{"formula": "Hf36F", "sg": "P3m1", "case": "no spin", "xc": "DFT-r2SCAN", "atomic volume [Å^3/atom]": 22.0}
{"formula": "Mo2IrB2", "sg": "Pnnm", "xc": "DFT-PBEsol", "atomic volume [Å^3/atom]": 11.1, "experiment": "volume 11.20 Å³/atom (diffraction)"}
{"formula": "NaLaMgTeO6", "sg": "P21/m", "xc": "HSE06+D3", "atomic volume [Å^3/atom]": 11.7}
{"formula": "K3Tl(TeO3)2", "sg": "P3", "xc": "r²SCAN+rVV10", "atomic volume [Å^3/atom]": 19.8}
{"formula": "InCdMgAgTe4", "sg": "I-4, #82", "xc": "r²SCAN+rVV10", "atomic volume [Å^3/atom]": 33.7}
{"formula": "IrNi2Mo", "sg": "Pnma, #62", "xc": "DFT-r2SCAN", "atomic volume [Å^3/atom]": 12.6}
{"formula": "Cu2Cd3P10", "sg": "R3m", "xc": "DFT-r2SCAN", "atomic volume [Å^3/atom]": 19.3}
{"formula": "M'-TaGdO4", "xc": "DFT-r2SCAN", "atomic volume [Å^3/atom]": 12.6, "experiment": "volume 12.61 Å³/atom (diffraction)"}
{"formula": "Ti3Te2", "sg": "I4/mmm, #139", "xc": "DFT-r2SCAN", "atomic volume [Å^3/atom]": 22.9}
{"formula": "scheelite-type MoCaO4", "sg": "I41/a, #88", "xc": "DFT-HSE06", "atomic volume [Å^3/atom]": 13.1, "experiment": "volume 12.99 Å³/atom (298 K, diffraction)"}
{"formula": "In8Mo12O47", "sg": "P1", "xc": "DFT-r2SCAN", "atomic volume [Å^3/atom]": 18.3}
{"formula": "Mn2FeSi", "sg": "F-43m", "xc": "DFT-r2SCAN", "atomic volume [Å^3/atom]": 11.3}
{"formula": "TlHf2N", "sg": "P63/mmc, #194", "xc": "DFT-r2SCAN", "atomic volume [Å^3/atom]": 17.0}
{"formula": "GaTi2Sb3", "sg": "P-4m2, #115", "xc": "DFT-r2SCAN", "atomic volume [Å^3/atom]": 20.3}
{"formula": "Ni3Zn4HgMg24O32", "sg": "I4/mmm, #139", "xc": "r²SCAN+U", "atomic volume [Å^3/atom]": 9.5}
{"formula": "BiLa3O2", "sg": "I4/mmm, #139", "xc": "r²SCAN+rVV10", "atomic volume [Å^3/atom]": 23.6}
{"formula": "Ca7MgIr16O48", "sg": "P-1", "xc": "DFT-r2SCAN", "atomic volume [Å^3/atom]": 12.6}
{"formula": "NbZn16Si15O48", "sg": "P1, #1", "xc": "DFT-r2SCAN", "atomic volume [Å^3/atom]": 11.2}
{"formula": "InMg2CuS4", "sg": "Pmn21, #31", "xc": "r²SCAN+rVV10", "atomic volume [Å^3/atom]": 21.8}
{"formula": "Al3Zr3C5", "sg": "P63/mmc, #194", "xc": "DFT-r2SCAN", "atomic volume [Å^3/atom]": 12.2}
{"formula": "Mo2Zn3O9", "sg": "P21/m, #11", "xc": "DFT-r2SCAN", "atomic volume [Å^3/atom]": 14.6, "experiment": "volume 14.68 Å³/atom (diffraction)"}
{"formula": "Ag3KTe2", "sg": "P-1, #2", "xc": "r²SCAN+rVV10", "atomic volume [Å^3/atom]": 27.1, "experiment": "Ag3KTe2 (C2/m): volume 27.66 Å³/atom (diffraction)"}
{"formula": "RhSrAs", "sg": "P213, #198", "xc": "DFT-r2SCAN", "atomic volume [Å^3/atom]": 23.2}
{"formula": "monoclinic NbAlO4", "xc": "r²SCAN+rVV10", "atomic volume [Å^3/atom]": 11.7}